Simulation summary

## ScCoTe in P-43m, neutral Co-on-Sc antisite (4-fold site), 24-atom cell
PBEsol results
remark: doubtful: the average over energy may be far from the value at the Fermi level itself, and can even change the other way
density of states within about 0.4 eV of the Fermi energy: 0.698 states/eV per atom

## YAlO$_{3}$ in Imma, no. 74, neutral missing oxygen atom (5-fold site), 40-atom supercell, elemental reference states
PBEsol results
defect formation energy: 6.56 eV

## NaGaO$_{2}$ in R$\bar{3}$m, no. 166, neutral missing oxygen atom, simulation box of 28 atoms
PBEsol results
computed largest gap near E$_{F}$: 2.057 eV
computed energy gap between occupied and unoccupied states: 2.057 eV

## ordered Mg$_{0.5}$Zn$_{0.5}$Se, (11-20) film, ca. 8 Å thick
HSE06@PBE results
computed bandgap energy: 3.38 eV

## ordered GaSb$_{0.5}$As$_{0.5}$ in Pmm2, no. 25, neutral missing gallium atom (next to 1 As and 3 Sb), 24-atom supercell, elemental reference states
PBE results
remark: doubtful
defect formation energy: 2.12 eV

## CoNiSi4 in R-3m, Cu substituting for Ni, 1 in 4
PBEsol results
substitution energy: 1.73 eV

## MoAs$_{2}$ in C2/m, no. 12
PBEsol results
cell parameter a: 9.050 Å
cell length b: 3.281 Å
c-axis lattice parameter: 7.683 Å
cell angle beta (conventional cell): 119.1 deg
experimental value: a = 9.07, b = 3.3, c = 7.73 Å (powder, X-ray diffraction, on the paper's own axes)

## ordered In$_{0.5}$Ga$_{0.5}$Se$_{0.5}$Te$_{0.5}$ in P3m1, no. 156, sheet, 3-layer stack
LDA results
computed bandgap energy: 0.23 eV